Computed values

We ran HSE06+D3 on TiS₃ in No. 11 (temperature: 300) and found that its lattice thermal conductivity in its best direction at 300 K by the Boltzmann equation in HSE06 is 19.33 W/(m K), its mean lattice thermal conductivity with one isotope of each element at 300 K by the Boltzmann equation in HSE06 is 11.08 W/(m K), its share of the heat-carrying phonons' scattering that is by four-phonon collisions at 300 K by the Boltzmann equation in HSE06 is 11.0 %, its free path beyond which half of the heat is carried at 300 K by the Boltzmann equation in HSE06 is 32.4 nm, its lattice thermal conductivity along a at 300 K by the Boltzmann equation in HSE06 is 11.30 W/(m K) and its lattice thermal conductivity along b at 300 K by the Boltzmann equation in HSE06 is 19.33 W/(m K). In the lab, it shows a thermal conductivity of 3.5 W/(m K) (polycrystal, 95% dense, laser flash diffusivity from 323 K).